Simulation summary

WC gives MoRh2 in Immm a volume of 14.2 Å3/atom.
DFT-LDA gives KAgBiCl6 in C2 a volume of 28.1 Å3/atom.
AM05 predicts that In3N2As in P3m1 has a volume of 19.6 Å3/atom.
DFT-LDA predicts that ordered Hg0.6Zn0.4Te in I-4m2 (under uniaxial strain of -1.2% in the [001] direction) has a volume of 31.1 Å3/atom.
revPBE0 gives Tl2TeCl2Br4 in I4/m a volume of 37.3 Å3/atom.
PET-MAD-S 1.6 (machine-learned potential) predicts that FrCs3Br4 in Cmmm has a volume of 49.9 Å3/atom.
BLYP predicts that K2HfH6 in P-62m ((0001)-plane biaxial strain: +1.5%) has a volume of 13.6 Å3/atom.
optB88-vdW gives Au3Ag2In in P-6m2 a volume of 19.0 Å3/atom.
hybrid DFT (HSE06) gives ordered Ta1.5Nb2.5Pt in Amm2 a volume of 17.3 Å3/atom.
optB88-vdW gives TiS in P-6m2 a volume of 15.0 Å3/atom. Experimentally, TiS (R-3m) has a volume of 14.86 Å³/atom (diffraction).
DFT (PBEsol) predicts that YSF in Pnma ((001)-plane biaxial strain: -2%) has a volume of 19.4 Å3/atom. Experimentally, unstrained YSF (P63/mmc) has a volume of 19.75 Å³/atom (diffraction).
optB88-vdW predicts that InGa3N3As in P3m1 has a volume of 15.7 Å3/atom.
PET-OMAD-S (machine-learned potential) gives InAl3Sb2As2 in R3m a volume of 27.3 Å3/atom.
TM predicts that CrSe in P6_3/mmc has a volume of 17.9 Å3/atom. Experiment gives it a volume of 17.69 Å³/atom (diffraction).
r2SCAN-L predicts that V2WSi6 in C222 has a volume of 12.9 Å3/atom.
hybrid DFT (HSE06) predicts that ordered Ge0.625Si0.375 in Cm ((010)-plane biaxial strain: +2%) has a volume of 22.5 Å3/atom.